How well do first-principles methods describe AuCu3-type PuPd3?

Volume
- calculated, r2SCAN: 17.7 Å³/atom
- lab: 17.29 Å³/atom (diffraction)
- lab: 17.17 Å³/atom (diffraction)

Band gap
- calculated, r2SCAN: 0.00 eV
- lab: 0 eV (AuCu3 type, a metal, no gap)